Computed values

With M06-HF, we obtain for PF3 (Ama2, #40) (at 2 GPa) a calculated band-gap energy of 13.50 eV.
With vdW-DF3-opt1, we obtain for In3CuAu3Pd2 (P-62m, #189) (at 5 GPa) a calculated band-gap energy of 0.00 eV.
With BLYP, we obtain for SrLaAu4Sn4 (P4mm) a calculated band-gap energy of 0.00 eV.
Calculations on SnHgAg2STe3 (Cm, #8) (+0.8% biaxial strain in the (010) plane) with PBEsol0 yield a calculated band-gap energy of 0.91 eV.
With HSE06+D3(BJ), we obtain for Se (R-3m, #166) (at 2 GPa) a calculated band-gap energy of 0.00 eV. As measured, Se (hexagonal tellurium structure) at ambient pressure has a band gap of 1.8 eV (298 K).
Calculations on HgCdSe2 (P3m1) with B1WC yield a calculated band-gap energy of 0.44 eV.
With DD-RSH-CAM, we obtain for H-type La2Si2O7 (-1.5% uniaxial strain along [010]) a calculated band-gap energy of 8.65 eV.
With BEEF-vdW, we obtain for AsTaO4 (Cmc21, #36) a calculated band-gap energy of 2.91 eV.
Calculations on In5Te6 (C2/m, #12) with HSE12s yield a calculated band-gap energy of 0.00 eV.
With optB88-vdW, we obtain for SnSSe (C2/m) a calculated band-gap energy of 0.90 eV. As measured, SnSSe (alloy, P-3m1) has a band gap of 1.59 eV (nanostructure, diffuse reflectance).
Calculations on ZrS2 (R-3m, #166) with DD-PBE0 yield a calculated band-gap energy of 1.42 eV. When ZrS2 (phase not stated) is measured, the band gap is 1.68 eV (indirect).
Calculations on CuPt6Cr (Fm-3m, #225) with DFT-LDA yield a calculated band-gap energy of 0.00 eV.
Calculations on WHfO5 (C2/m, #12) with AM05 yield a calculated band-gap energy of 1.75 eV.
Calculations on PdNi4Ag (F-43m) (on the lattice of PdCu4Ag) with TPSS yield a calculated band-gap energy of 0.00 eV.
With DFT (PBEsol), we obtain for BiRuTi6 (Pm-3, #200) (at 6 GPa) a calculated band-gap energy of 0.00 eV.
Calculations on Au4TeSeS6 (P1) (on the lattice of Ag4TeSeS6) with hybrid DFT (HSE06) yield a calculated band-gap energy of 1.77 eV.
Calculations on ordered Mg2Zn0.5Hg0.5As2 (P3m1, #156) (-4.5% uniaxial strain along [0001]) with DFT (PBEsol) (remark: doubtful: the gap is so narrow that the bands may be crossed or inverted) yield a calculated band-gap energy of 0.07 eV.
With DFT (PBEsol), we obtain for Pt7Co (Fm-3m, #225) (-2% biaxial strain in the (001) plane) a calculated band-gap energy of 0.00 eV.
Calculations on Ta6CrMo5 (Immm) with r2SCAN+SOC yield a calculated band-gap energy of 0.00 eV.
With HSE12s, we obtain for MgMoF6 (P-31c) (+0.8% biaxial strain in the (0001) plane) a calculated band-gap energy of 2.78 eV.
With DFT (r2SCAN), we obtain for Zr5Se4 (I4/m, #87) (+2% uniaxial strain along [110]) a calculated band-gap energy of 0.00 eV.
With evGW@r2SCAN, we obtain for TeAsI (P21/m, #11) a calculated band-gap energy of 1.43 eV.
With WC, we obtain for SbAsTe3 (P21/m, #11) a calculated band-gap energy of 0.23 eV.
With GW (G0W0@PBE), we obtain for ordered In0.5Al0.5P0.5As0.5 (Pmm2, #25) a calculated band-gap energy of 1.70 eV.
Calculations on Al2Cu2AgRh3 (Pmmm, #47) (-0.8% uniaxial strain along [010]) with hybrid DFT (HSE06) yield a calculated band-gap energy of 0.00 eV.
Calculations on IrTeBr (C2/m, #12) with TPSS yield a calculated band-gap energy of 0.68 eV.
Calculations on ordered Cu2Zn0.5Hg0.5SnSe3Te (Cm, #8) (+1.5% uniaxial strain along [010]) with WC yield a calculated band-gap energy of 0.00 eV.
Calculations on ordered Mg0.25Zn0.75Se0.25Te0.75 (R3m, #160) (on the lattice of MgCd3SeTe3) with B1WC yield a calculated band-gap energy of 1.64 eV.
With hybrid DFT (HSE06), we obtain for MgCdZn2TeSe3 (Pm) a calculated band-gap energy of 1.30 eV.
With WC, we obtain for NbO (Pm-3m, #221) (+6.75% shear strain between [001] and [110]) a calculated band-gap energy of 0.00 eV. As measured, unstrained NbO (NaCl type, Pm-3m) has a band gap of 0 eV (a metal, no gap).
Calculations on SbF3 (Ama2) with evGW0@PBEsol yield a calculated band-gap energy of 7.12 eV. Experimentally, it has an optical gap of 4.3 eV (UV-vis-NIR absorption edge).
With hybrid DFT (HSE06), we obtain for CdAg2SiSeTe3 (P1, #1) (P1 order with 42% unlike pairs) a calculated band-gap energy of 0.92 eV.